According to HISS, rhombohedral NiCuAl$_{3}$ (R3m) has a computed energy band gap of 0.00 eV.

According to DFT-PBEsol, cubic BaMg$_{3}$(110) (Fm-3m) (16.5 Å thick film) has a computed energy band gap of 0.00 eV.

At the DFT-PBEsol level, orthorhombic IrAl$_{3}$(100) (Pnma) (10.6 Å thick film) shows a computed energy band gap of 0.00 eV.

According to hybrid DFT (HSE06), Ru3Pt2Ni (Cm) has a computed energy band gap of 0.00 eV.

At the HSE12s level, the (001) surface of Ru2Si (C2/m) (10.8 Å film) shows a computed energy band gap of 0.00 eV.

At the DFT-PBEsol level, a (10-10) film of Nb6CN2 (about 9 Å thick (on the ordered crystal's own axes), with Ta for the outermost Nb) shows a computed energy band gap of 0.00 eV.

According to HISS+SOC, a 2D sheet of monoclinic Sb$_{4}$S$_{2}$SeTe$_{3}$ (Cm) (2 ML) has a computed energy band gap of 0.18 eV.

According to hybrid DFT (HSE06), rhombohedral Sc$_{4}$Au$_{2}$CuGa(11-20) (R-3m) (11.7 Å thick film) has a computed energy band gap of 0.00 eV.

At the hybrid DFT (HSE06) level, trigonal Ti$_{3}$TaIn$_{2}$C$_{2}$ (P3m1) shows a computed energy band gap of 0.00 eV.

According to HSE03, the (11-20) surface of Ru3RhPt2 (P3m1) (5.4 Å film) has a computed energy band gap of 0.00 eV.

According to DFT (r2SCAN), cubic Rh$_{2}$ZnGe(110) (Fm-3m) (6.3 Å thick film) has a computed energy band gap of 0.00 eV.

At the GW (G₀W₀@r2SCAN) level, a 2D sheet of hexagonal Ga$_{2}$TeS (P6$_{3}$mc) (2 ML) shows a computed energy band gap of 1.77 eV.

At the DFT-PBEsol level, rhombohedral CaTiSb$_{2}$(11-20) (R3m) (6.0 Å thick film) shows a computed energy band gap of 0.00 eV.

At the HISS level, CoAsTe (P213) shows a computed energy band gap of 1.33 eV.

At the vdW-DF3-opt2 level, orthorhombic IrPdGe$_{2}$(100) (Pmn2$_{1}$) (10.9 Å thick film) shows a computed energy band gap of 0.00 eV.

At the DFT (LDA) level, monoclinic Li$_{4}$Sr$_{4}$As$_{3}$P (Pm) shows a computed energy band gap of 0.99 eV.

According to WC, ThCr2Si2-type BaRu$_{2}$As$_{2}$(101) (I4/mmm) (11.8 Å thick film) has a computed energy band gap of 0.00 eV. As measured, bulk BaRu2As2 (I4/mmm) has a band gap of 0 eV (a metal, no gap).

According to HISS, a (11-20)-oriented surface of ordered Rb0.5K2.5P (P3m1) (8.5 Å thick) has a computed energy band gap of 0.35 eV.

According to hybrid DFT (HSE06), monoclinic Co$_{2}$Pt$_{2}$Ni$_{5}$(001) (C2/m) (10.8 Å thick film) has a computed energy band gap of 0.00 eV.

According to hybrid DFT (HSE06), tetragonal RuSn$_{2}$(100) (I4/mcm) (6.4 Å thick film) has a computed energy band gap of 0.00 eV.

At the HSEsol level, tetragonal Mg$_{2}$HgZnSe$_{4}$(100) (I-42m) (8.9 Å thick film) shows a computed energy band gap of 1.80 eV.

According to hybrid DFT (HSE06), the (100) surface of RuRh2Pt (I4/mmm) (7.6 Å film) has a computed energy band gap of 0.00 eV.

According to hybrid DFT (HSE06), monoclinic YScTa$_{2}$O$_{8}$ (P2) has a computed energy band gap of 5.84 eV.

According to HSE12s+SOC, rhombohedral BaMgAuZn (R3m) has a computed energy band gap of 0.00 eV.